Crystal; Space group; System; expt.; Method; Remark; Theoretical energy gap [eV]
ordered HfSeTe0.5S0.5; Pm; -; -; HSE06+D3(BJ); -; 0.41
NaScAg2Cl6; R3; -; -; LDA; -; 2.42
kesterite Cu2ZnSnSe4; -; -; band gap = 1.04 eV; B3LYP; -; 1.05
CaYC4; Cmmm; -; -; WC; -; 0.00
SnSi2Ge3; P3m1; -1.5% biaxial strain in the (0001) plane, other dimensions held; -; HSE06; doubtful; 0.30
Mg3N2; P63/mmc; +3% biaxial strain in the (0001) plane, other dimensions held; unstrained Mg3N2 (Ia-3): band gap = 2.8 eV; optB88-vdW; -; 1.05
TiRh2Ge2; I4/mmm; +3% biaxial strain in the (001) plane; -; HSE06; -; 0.00
NbNi2Si3; Cm; -; -; r²SCAN; -; 0.00
Mg2Al2Se5; P-3m1; -; -; PBEsol+D3(BJ); -; 1.34
CdAlPSe; R3m; -; -; B1WC; -; 2.44
Hf3GeO8; C2/m; on the lattice of Ti3GeO8; -; HSE06; doubtful: the cells may differ in a second way, such as a distortion that only some of them made, so their differences needn't come from the stated change; 4.89
InGa7P8; R3m; -; -; HSE12s; -; 1.91
BaNi2Ga2; C2/m; -; -; HSE06; -; 0.00
ZnSiN2; I-42d; +1% biaxial strain in the (110) plane; -; PBEsol; -; 3.16
CaIrAl4Si2; P4/mmm; -; -; HSE06; -; 0.00
Mo3In; P4/mmm; on the lattice of Ta3In; -; HSE06; -; 0.00
GdScO2; R-3m; at 12 GPa; -; PBEsol+U; -; 0.00
NbTaGe; Fmmm; -; -; rev-vdW-DF2; -; 0.00
PtNi5; P-6m2; +1.5% biaxial strain in the (0001) plane, other dimensions held; -; HSE06; -; 0.00
CaCu2O4; I41/a; on the lattice of SrCu2O4; -; HSE06; -; 2.07
defect chalcopyrite CdAl2Te4; -; -; -; WC; -; 1.62
ordered Mg0.75Cd0.25Se; Cmmm; -; -; HSE06; -; 1.62
CaHgO2; R-3m; +4.5% uniaxial strain along [11-20]; -; LDA; -; 2.16
Cu2CdSnSe2S2; Fmm2; -; -; r2SCAN50; -; 3.69